Computed values

[HSE12s] Y2VAu3 (space group R-3m): N(E) within ~0.2 eV of EF = 0.478 states/eV per atom, electron spin polarization in an energy window around EF = -28.75 %, largest atomic spin magnetic moment = 3.020 μ_B
[MACE-MPA-0+D3(BJ) (machine-learned potential)] hexagonal NaIrTe2 (space group P6_3/mmc, No. 194): ΔEf = -0.4 eV/atom
[DFT-PBEsol] orthorhombic ferrous disulfide, at 4 GPa: atomic volume = 13 Å^3/atom; vs experiment: FeS2 (Pnnm) at ambient pressure: volume = 13.61 Å³/atom (diffraction)
[MACE-MPA-0 (machine-learned potential)] orthorhombic Hf2ZrVN4 (space group Pmmm, No. 47): modulus of rigidity (Hill average) = 119.0 GPa, Young's modulus E in the Hill approximation = 308.1 GPa, νH = 0.295, aggregate compressional wave velocity VP = 6.312 km s⁻¹, isotropic aggregate VS = 3.405 km s⁻¹, ΘD (elastic) = 505.4 K
[DFT (r2SCAN)] Pb3Zn2S2Se3 (space group R3m): calculated E_gap = 0.9 eV
[DFT-PBEsol] trigonal AuAlS2 (space group P3m1, No. 156): softest optical mode frequency at q = 0 (negative if unstable) = -84.75 cm⁻¹, relative permittivity εr (electronic contribution, averaged over directions) = 11.09, polarization-averaged long-wavelength refractive index = 3.329
[DFT (r2SCAN)] monoclinic YCuAg (space group C2/m, No. 12): atomic volume = 20 Å^3/atom
[DFT-PBEsol] cubic RbTaF6 (rubidium hexafluorotantalate(V)) (space group Fm-3m, No. 225), +2% uniaxial strain parallel to [111] (remark: doubtful: two programs disagree under PBEsol): softest optical mode frequency at q = 0 (negative if unstable) = 19.84 cm⁻¹
[r²SCAN+rVV10] SnInPSe (space group P3m1): atomic volume = 28 Å^3/atom
[DFT-PBEsol] Ba6SrCa2Zn3 (space group Cmm2): atomic volume = 40 Å^3/atom
[hybrid DFT (HSE06)] tetragonal TaNiRhZn (space group I-4m2, No. 119), same cell size and shape as TaIrRhZn: net spin moment = 0.1 μB/atom
[DFT (r2SCAN)] tetragonal Nb2Mn (space group I4/mcm, No. 140): softest optical mode frequency at q = 0 (negative if unstable) = 76.26 cm⁻¹
[DFT (r2SCAN)] Pd8TeS (space group P-4), -2.4% biaxial strain in the (001) plane: lattice parameter a = 5.166 Å, cell length c = 5.946 Å, mass density = 10.58 g/cm³, ⟨dNN⟩ = 2.420 Å, minimum first-shell coordination distance d_min of S = 2.371 Å, longest S bond length in the first coordination shell = 2.452 Å
[DFT-PBEsol] tetragonal ZrIr2Cu (space group P4/mmm, No. 123): C13 = 194.9 GPa, C33 = 342.0 GPa, C44 = 125.5 GPa, orientationally averaged unscreened plasma frequency = 4.660 eV, intraband plasma frequency ωp (E ∥ ab) = 5.127 eV, bare c-axis plasma frequency ωp,c = 3.550 eV
[OFR2] cubic TaRuNiZn (space group F-43m, No. 216): atomic volume = 14 Å^3/atom
[SevenNet-0 (machine-learned potential)] Cd3Ga3As3SeS2 (space group Cm): softest optical mode frequency at q = 0 (negative if unstable) = 45.87 cm⁻¹
[optB86b-vdW] rhombohedral RbCd2BO3Cl2 (space group R32, No. 155): atomic volume = 25 Å^3/atom
[DFT (LDA)] tetragonal LaZr2Ir2 (space group I4/mmm, No. 139), same cell size and shape as LaTa2Ir2: N(E) within ~0.2 eV of EF = 0.684 states/eV per atom
[r²SCAN+D3(BJ)] Ba2CdH6 (space group Fm-3m): calculated E_gap = 2.1 eV
[rSCAN] monoclinic Sr2CaSnTe4 (space group P2/m, No. 10): calculated E_gap = 2.0 eV
[r²SCAN+D3(BJ)-ATM] monoclinic NaCdClBr2 (space group P2_1/m, No. 11): softest optical mode frequency at q = 0 (negative if unstable) = 43.89 cm⁻¹, relative permittivity εr (electronic contribution, averaged over directions) = 3.203, polarization-averaged long-wavelength refractive index = 1.790
[r²SCAN+D3(BJ)] monoclinic Al2SSe2 (space group C2/m, No. 12) (remark: doubtful: two programs disagree under rev-vdW-DF2): CBM effective mass = 0.51 m_0
[MACE-MPA-0 (machine-learned potential)] tetragonal diplatinum silicide (remark: doubtful): softest optical mode frequency at q = 0 (negative if unstable) = 150.8 cm⁻¹
[DFT (r2SCAN)] TlAlPAs (space group R3m): incompressibility = 65 GPa